Calculated properties

DFT-HSE06 gives K2Mn(SO4)2·2H2O (P-1, no. 2) a lattice constant a of 6.608 Å, a lattice constant b of 7.483 Å, a lattice constant c of 10.749 Å, a cell angle α of 72.69 degrees, a cell angle β of 73.80 degrees and a cell angle γ of 68.98 degrees.
PBE+D3 gives AlSb (F-43m) an isotropic shear modulus of 29.5 GPa, an isotropic Young's modulus of 75.0 GPa, an isotropic Poisson's ratio of 0.270, an elastic constant C11 of 81.3 GPa, an elastic constant C12 of 40.8 GPa and an elastic constant C13 of 40.8 GPa. Experimentally, it has a shear modulus of 31.1 GPa (zincblende, isotropic polycrystal average), a Young's modulus of 83 GPa (polycrystal, 298 K), a Poisson's ratio of 0.33 (zincblende), a C11 of 89.39 GPa (sphalerite, 300 K, ultrasonic wave propagation) and a C12 of 44.3 GPa (300 K).
PBE+D3 gives beta-CdP2 (remark: of the electrons alone, at long wavelengths) a refractive index of 3.15 and a birefringence of 0.0920. In experiments on CdP2 (P43212), the refractive index is 3.422 (single crystal, at 632.8 nm, in the basal plane, 293 K).
revPBE predicts that monoclinic BiMnO3 (C2/c, no. 15) has a net moment of 0.80 μB per atom. Measurements on BiMnO3 (C2/c) find a saturation moment per atom of 0.72 μB (monoclinic distorted perovskite, ceramic, 5 K, magnetometry).
revPBE+D3 gives Ag4V2O7 (silver vanadium oxide) (Pbca, no. 61) a volume of 13.7 Å³ per atom.
DFT-PBEsol predicts that half-Heusler TiCoSb has a longitudinal speed of sound of 5.89 km/s, a transverse speed of sound of 3.27 km/s and a Debye temperature of 426 K. Experimentally, TiCoSb (F-43m) has a longitudinal speed of sound of 5.699 km/s, a transverse speed of sound of 3.23 km/s (half-Heusler, ceramic) and a Debye temperature of 416 K (polycrystal, from elastic constants, from speeds of sound).
B3LYP predicts that 1T-SnSe2 (P-3m1, no. 164) (remark: it relaxed far from the starting structure) has a volume of 47.9 Å³ per atom. Experimentally, SnSe2 (P-3m1) has a volume of 25.64 Å³/atom (diffraction).
optB88-vdW gives CsInCl3 (cesium indium chloride) (I4/m, no. 87) a volume of 31.9 Å³ per atom.
G0W0 from r²SCAN, plus r²SCAN's shift by spin-orbit coupling predicts that TlAsS2 (P21/c, no. 14) (geometry optimized at the r²SCAN+rVV10 level) has a calculated least direct gap of 2.62 eV. Measurements on it find a band gap of 1.8 eV (lorandite).
B3LYP gives BaPd(IO3)4 (P1, no. 1) a calculated band gap of 4.08 eV. Experimentally, BaPd(IO3)4 (P1) has a band gap of 1.97 eV (UV-vis diffuse reflectance).
B3LYP predicts that BaZnP2O7 (P-1, no. 2) has a static permittivity of 9.1.
DFT-PBEsol gives Cd4As2Br3 (Pa-3, no. 205) an energy of formation of -0.46 eV per atom.